Simulation summary

Task: estimate the G0W0 with spin-orbit coupling result for BeSiAs2 [Pna21].
Answer: computed band gap 1.71 eV

Task: estimate the DFT-HSE06 result for Pb2Bi2Te5 [P-3m1, No. 164].
Answer: computed band gap 1.00 eV

Q: What does r2SCANh give for M'-type LuTaO4?
A: The computed band gap is 5.56 eV.

Task: estimate the DFT-HSE06 result for Ca3La4O9 [Cc].
Answer: computed band gap 5.41 eV

Task: estimate the DD-r2SCANH with spin-orbit coupling result for In3GaP4 [P-43m, No. 215].
Answer: computed band gap 1.67 eV
Measurements on In0.75Ga0.25P (P63mc) find a band gap of 1.6 eV (nanostructure, 10 K, photoluminescence assigned to band-to-band emission).

Task: estimate the DFT-HSE06 result for Nb5AlC2 [Immm, No. 71].
Answer: computed band gap 0.00 eV

Task: estimate the G₀W₀@HSE06 with spin-orbit coupling result for HgCdSeS [R3m, No. 160] (start: HSE06).
Answer: computed band gap 0.91 eV

Task: estimate the DFT-r2SCAN result for CaGdZn4 [Imm2].
Answer: computed band gap 0.00 eV